Calculated properties

Compound	Space group	Method	Remark	Highest Γ-point phonon frequency [1/cm]	experimental value
ordered GaP₀.₇₅As₀.₂₅	R3m	PBEsol	without LO-TO splitting	374	-
Ba₂CrSbO₆	Fm3̄m	PBEsol	without LO-TO splitting	720	-
CaLa₂O₄	Fd3̄m	r²SCAN+D3(BJ)	without LO-TO splitting	493	-
silicon diselenide (SiSe₂)	Fdd2	MACE-MPA-0 (machine-learned potential)	without LO-TO splitting	421	SiSe2 (bulk chain structure of edge-sharing tetrahedra, Ibam): highest zone-centre phonon 515 cm⁻¹ (Raman)